Calculations on trigonal InMoO4 (space group P-3m1) with r2SCAN yield a magnetic moment of 0.00 μB/atom.
Calculations on hexagonal Nb14CrB30(0001) (space group P6/mmm) with r2SCAN yield a surface energy γ of 2.82 J m⁻².
Calculations on clinoenstatite (MgSiO3) (space group P2_1/c) with NEVPT2 yield a Ni²⁺ ³A_2 → ³T_2 transition energy of 1.05 eV, a position of the ³A_2(³F) → ³T_1(³F) band of Ni²⁺ of 1.78 eV and an E(³T_1(P)) of Ni²⁺ of 3.38 eV.
With r²SCAN+rVV10, we obtain for hexagonal LuBi (space group P6_3/mmc) a ΔHf of -0.91 eV/atom.
Calculations on cubic Bi2Te3 (space group Fd-3m) with r²SCAN+rVV10 yield a calculated density of 5.83 g/cm3, a decomposition energy ΔEd (compound minus competing phases) of 356 meV atom⁻¹ and a cohesive energy (E_coh) of 2.44 eV/atom. Measurements on Bi2Te3 (R-3m) find a cohesive energy of 2.34 eV per atom (heats of formation). Measurements on Bi2Te3 (tetradymite, R-3m) find a density of 7.7 g/cm³.
Calculations on monoclinic SnGeP4N8 (space group Pc) with r²SCAN+rVV10 yield a magnetic moment of 0.00 μB/atom.
Calculations on tetragonal Fe2Rh3Pd (space group P4/mmm) with r2SCAN yield a magnetic moment of 0.00 μB/atom.
With HSE06+D3, we obtain for orthorhombic PdSiO3 (space group Pmma) a mean atomic volume of 11.8 A^3/atom.
With r2SCAN, we obtain for CaAl2ThO6 (space group Pmn21) a ΔHf of -3.57 eV/atom.
Calculations on tetragonal Hf2RuPb (space group P4/nmm) with r2SCAN yield a magnetic moment of 0.00 μB/atom.
Calculations on the (010) surface of Zn4Ga7O4N7HF (space group Pmn21) (atoms: as cut) with HSE06, as a correction to r²SCAN+rVV10 yield an IP (HSE06) of 9.87 eV and an E_vac − EC (HSE06) of 7.39 eV.
Calculations on orthorhombic Th2Ta2O9 (space group C222_1) with DD-RSH-CAM with spin-orbit coupling yield a computed DD-RSH-CAM Eg(min. direct) − Eg(fundamental) of 0.00 eV.
With HSE06, we obtain for orthorhombic Sc2TiO5 (space group Cmc2_1) a computed energy band gap of 4.99 eV.
With r2SCAN, we obtain for FeCu (space group P4/nmm) a magnetic moment of 1.44 μB/atom. As measured, FeCu (alloy, Fm-3m) has a saturation moment per atom of 1.162 μB (0 K, saturation magnetization).
Calculations on cubic Sc3TaC4(111) (space group Pm-3m) with r2SCAN yield a surface energy γ of 1.14 J m⁻².
Calculations on orthorhombic CaEu2As4 (space group Fdd2) with r²SCAN+rVV10 yield a largest atomic magnetic moment of 6.75 Bohr magnetons, a net magnetization of 0.92 T, a modulus of the electron spin polarization P(EF) of 84 % and a FM stabilisation energy against the most favourable competing order of 12 meV per magnetic atom.
With r²SCAN+U, we obtain for monoclinic RhTiCl6 (space group C2) a mean atomic volume of 24.0 A^3/atom.
Calculations on monoclinic Ba4Sb2Te(021) (space group Cc) with r²SCAN+rVV10 yield a surface energy γ of 0.62 J m⁻².
Calculations on CaNiSb (space group Pnma) with r2SCAN yield a calculated density of 5.93 g/cm3, a decomposition energy ΔEd (compound minus competing phases) of 15 meV atom⁻¹, a cohesive energy (E_coh) of 3.83 eV/atom and a total density of states (TDOS) at EF of 0.54 per eV per atom.
Calculations on trigonal NiW4S8 (space group P-3m1) with r2SCAN yield a modulus of elasticity in shear of 37 GPa and a tensile modulus of 90 GPa.
Calculations on orthorhombic CF2 (space group Pnma) with r²SCAN+rVV10 yield a compression modulus of 30 GPa.
Calculations on a neutral O-site vacancy (VO) in orthorhombic Sc4HfSiO4(AsO4)4 (space group Imma) (O-rich) with r2SCAN yield a defect formation energy of 2.50 eV.
With r2SCAN, we obtain for hexagonal LuScO3(11-20) (space group P6_3cm) an ionization energy of 5.81 eV.
With rev-vdW-DF2, we obtain for orthorhombic CaIrGe2 (space group Cmcm) a magnetic moment of 0.00 μB/atom.